Calculated properties

Within vdW-DF, Sn2OBr2 (C2/m) (remark: doubtful: it relaxed to a cell whose proportions differ from the given one's by over 8%; without LO-TO splitting) is found to have a highest Γ-point phonon frequency of 537 cm^-1.
CaMg5Se6 (C2/m) (at 4 GPa) was studied in DFT (r2SCAN) (remark: without LO-TO splitting), where its highest Γ-point phonon frequency equals 336 cm^-1.
Within DFT (r2SCAN), Ba4P2ClBr (P2/m, no. 10) (remark: without LO-TO splitting) is found to have a highest Γ-point phonon frequency of 235 cm^-1.
Within hybrid DFT (HSE06), AlB2-type YB2 (remark: without LO-TO splitting) is found to have a highest Γ-point phonon frequency of 693 cm^-1.
Within HSE12, Ag3As (Pmmn, no. 59) (remark: without LO-TO splitting) is found to have a highest Γ-point phonon frequency of 146 cm^-1.
Within DFT (r2SCAN), 4H-SiC (P63mc) (remark: without LO-TO splitting) is found to have a highest Γ-point phonon frequency of 929 cm^-1. When SiC (3C (zinc blende), F-43m) is measured, the highest zone-centre phonon is 797.5 cm⁻¹ (292 K, FTIR reflectance).
Within DFT (PBEsol), TlHF2 (R-3m, no. 166) (-1% strain applied along the [0001] axis) (remark: without LO-TO splitting) is found to have a highest Γ-point phonon frequency of 1453 cm^-1.
MgCd2HgTe4 (P-42m, no. 111) (pressure: 4 GPa) was studied in MACE-MPA-0 (machine-learned potential) (remark: without LO-TO splitting), where its highest Γ-point phonon frequency equals 259 cm^-1.
Within PET-OMAD-S (machine-learned potential), RhPb2 (I4/mcm, no. 140) (remark: without LO-TO splitting) is found to have a highest Γ-point phonon frequency of 168 cm^-1.
V6CO2 (P-31m, no. 162) was studied in MACE-MPA-0 (machine-learned potential) (remark: without LO-TO splitting), where its highest Γ-point phonon frequency equals 489 cm^-1.
Ti3NiN (Cmcm, no. 63) was studied in PET-OMat-S (machine-learned potential) (remark: without LO-TO splitting), where its highest Γ-point phonon frequency equals 566 cm^-1.
Within DFT (r2SCAN), NbRh2Al3 (P4/mmm, no. 123) (+2% (001) biaxial strain) (remark: without LO-TO splitting) is found to have a highest Γ-point phonon frequency of 390 cm^-1.
ordered Si0.5Ge0.25Sn0.25 (Cm, no. 8) (-0.5% strain applied along the [010] axis) was studied in DFT (PBEsol) (remark: without LO-TO splitting), where its highest Γ-point phonon frequency equals 427 cm^-1.
Within PET-OMat-S (machine-learned potential), MoNi (P4/mmm, no. 123) (remark: without LO-TO splitting) is found to have a highest Γ-point phonon frequency of 232 cm^-1.
Within SevenNet-0 (machine-learned potential), KLiPdF6 (P312, no. 149) (remark: without LO-TO splitting) is found to have a highest Γ-point phonon frequency of 584 cm^-1.
Within PET-OMAD-S (machine-learned potential), Hf2C (Fd-3m, no. 227) (remark: without LO-TO splitting) is found to have a highest Γ-point phonon frequency of 637 cm^-1.
Within DFT (r2SCAN), CoNi2Cd3 (P4/mmm) (remark: without LO-TO splitting) is found to have a highest Γ-point phonon frequency of 213 cm^-1.
Sc5AuS8 (F-43m, no. 216) was studied in DFT (PBEsol) (remark: without LO-TO splitting), where its highest Γ-point phonon frequency equals 386 cm^-1.
cubic CaNbO3 was studied in DFT (r2SCAN) (remark: without LO-TO splitting), where its highest Γ-point phonon frequency equals 654 cm^-1.
Hg3Zn5S5Se3 (P3m1, no. 156) (-1.2% (0001) biaxial strain) was studied in Stillinger-Weber (force field) (remark: without LO-TO splitting), where its highest Γ-point phonon frequency equals 453 cm^-1.
Cs6AgAuO2 (P-6m2, no. 187) was studied in SevenNet-0 (machine-learned potential) (remark: without LO-TO splitting), where its highest Γ-point phonon frequency equals 286 cm^-1.
Ba2AuAs (R3m) was studied in DFT (PBEsol) (remark: without LO-TO splitting), where its highest Γ-point phonon frequency equals 135 cm^-1.
Within PET-OMAD-S+D3(BJ) (machine-learned potential), ordered Ga0.2Al0.8Sb (I-4m2, no. 119) (remark: without LO-TO splitting) is found to have a highest Γ-point phonon frequency of 350 cm^-1.
Within DFT (PBEsol), scheelite-type BaMoO4 (+1.6% strain applied along the [100] axis) (remark: without LO-TO splitting) is found to have a highest Γ-point phonon frequency of 891 cm^-1. Experimentally, unstrained BaMoO4 (I41/a) has a highest zone-centre phonon of 892 cm⁻¹ (spontaneous Raman).
Within PET-OMat-S (machine-learned potential), Cd3Ga3Bi3SeS2 (Cm, no. 8) (remark: without LO-TO splitting) is found to have a highest Γ-point phonon frequency of 271 cm^-1.
Within DFT (PBEsol), SrCaYAgSe4 (P2/m) (-1.6% biaxial strain in the (001) plane) (remark: without LO-TO splitting) is found to have a highest Γ-point phonon frequency of 238 cm^-1.
VZrS3Te (P3m1, no. 156) (lattice fixed to that of HfZrS3Te) was studied in rVV10 (remark: without LO-TO splitting), where its highest Γ-point phonon frequency equals 309 cm^-1.
AgAlS2 (P-4m2) (at 1.5 GPa) was studied in DFT (LDA) (remark: without LO-TO splitting), where its highest Γ-point phonon frequency equals 470 cm^-1.
Within DFT (r2SCAN), La4Hg3Zn (P4/mmm) (at 8 GPa) (remark: without LO-TO splitting) is found to have a highest Γ-point phonon frequency of 143 cm^-1.
ZnAsS3 (C2/m, no. 12) (+0.5% (001) biaxial strain) was studied in PET-MAD-S 1.6+D3(BJ) (machine-learned potential) (remark: without LO-TO splitting), where its highest Γ-point phonon frequency equals 422 cm^-1.
Within DFT (r2SCAN), TiO2 (Pmn21, no. 31) (lattice fixed to that of HfO2) (remark: without LO-TO splitting) is found to have a highest Γ-point phonon frequency of 614 cm^-1. Experiment gives unstrained TiO2 (rutile, P42/mnm) a highest zone-centre phonon of 24.78 THz (B2g mode, Raman scattering).
Within HSE12s, MgNi2Cu3 (P6/mmm, no. 191) (remark: without LO-TO splitting) is found to have a highest Γ-point phonon frequency of 334 cm^-1.